r2SCAN predicts that Ca2LaRh (Cmcm) has a volume of 32 Å³ per atom. r2SCAN+U predicts that LiMn2O9P2 (Pnma) has a density of 3.37 g/cm³ and an energy above competing phases of 27 meV/atom. the Boltzmann equation for a metal (on r2SCAN's electron-phonon coupling, with PBEsol's spin-orbit correction) gives Ir2MgSc3 (P4/mmm) a mean free path of electrons at 300 K in r2SCAN, with any correction for spin-orbit coupling of 11.6 nm, a phonon-limited resistivity at 300 K of 18.75 μΩ cm, a Drude lifetime of the electrons at 300 K in r2SCAN, with any correction for spin-orbit coupling of 17.2 fs, a ratio of the highest to the lowest resistivity by direction in r2SCAN, with any correction for spin-orbit coupling of 1.20 and a phonon-limited resistivity at 300 K along the best direction in r2SCAN, with any correction for spin-orbit coupling of 16.65 μΩ cm. HSE06 with spin-orbit coupling predicts that BiGeTe3 (R-3) has a band gap by HSE06 with spin-orbit coupling of 0.22 eV, an inversion energy by HSE06 (negative if inverted) of 0.22 eV and a topological band gap by HSE06 of 0.00 eV. r2SCAN predicts that O7Sc2Ti2 (C2/m) has a formation energy of -3.6 eV per atom. r2SCAN+U gives MoO5P (Cc) a volume of 12 Å³ per atom. In the lab, it shows a volume of 12.23 Å³/atom (300 K, diffraction). r2SCAN predicts that C4CaCr4 (I4/m) has a density of 5.06 g/cm³, an energy above competing phases of 11 meV/atom, a cohesive energy of 5.23 eV/atom and a states at Fermi level of 0.35 per eV per atom. r2SCAN+DMFT at 600 K with a fixed double counting predicts that NdCo2In (Pmma) (remark: 4f levels left out) has a daylight transmittance of a metal's 10 nm film by DMFT of 23 %, a paramagnet's gap in DMFT's optics of 0.0 eV, a weight of the conductivity under 0.5 eV by DMFT, as a share of the bands' of 88 %, an absorption coefficient at 5000 nm by DMFT of 30.7 per μm, a reflectance at 5000 nm by DMFT of 86 % and a solar absorptance of a flat surface by DMFT of 37.9 %.